AgIn2 [I4/mmm], at 0.5 GPa / GGA-PBE / volume: 22.9 Å³ per atom [experiment: AgIn2 (I4/mcm) at ambient pressure: volume 22.17 Å³/atom (diffraction)]
Ga2AlSb3 [Imm2] / SevenNet-l3i5 (machine-learned potential) / volume: 29.8 Å³ per atom
ordered Hg0.5Zn0.5S [P3m1], 25% unlike-species pairs, P3m1 ordering / GGA-PBEsol / lattice constant a: 3.953 Å / lattice constant c: 13.14 Å / density: 6.162 g/cm³ / mean distance to the nearest neighbour: 2.394 Å
InGa3Se4 [Cm], +2.25% uniaxial strain along [100] / HSE06@PBE / calculated smallest direct gap: 1.406 eV
IrRh [P4/mmm] / RPBE / volume: 14.5 Å³ per atom
Mn2Pt3Ni3 [P4mm], +2% uniaxial strain along [100] / GGA-PBEsol / lattice constant c: 7.180 Å / density: 14.11 g/cm³ / mean distance to the nearest neighbour: 2.519 Å / shortest distance from Mn to its first shell of neighbours: 2.458 Å / longest distance from Mn to its first shell of neighbours: 2.775 Å / mean transverse strain: -0.735 %
GaAlPBi [Pmm2] / GGA-PBEsol / volume: 25.5 Å³ per atom
ordered Ni2Ge0.5Sn0.5 [P-6m2] / r²SCAN / density: 9.343 g/cm³ / mean distance to the nearest neighbour: 2.420 Å / lattice constant a: 4.127 Å / lattice constant c: 5.136 Å / mean distance from the Sn site to its 11 nearest neighbours: 2.602 Å
rhombohedral perovskite BiAlO3, +2.4% [0001] uniaxial strain, lateral dimensions fixed / GGA-PBEsol / mean distance to the nearest neighbour: 1.972 Å / shortest distance from O to its first shell of neighbours: 1.889 Å
ordered Si0.5Ge0.5 [P-3m1] / Tersoff (force field) / volume: 21.3 Å³ per atom
Zn2HfSnN4 [Pc] / PET-OMat-S (machine-learned potential) / volume: 13.8 Å³ per atom
ordered Sr0.5Ca0.5SnO3 [I-42m] / r2SCANh / calculated band gap: 4.04 eV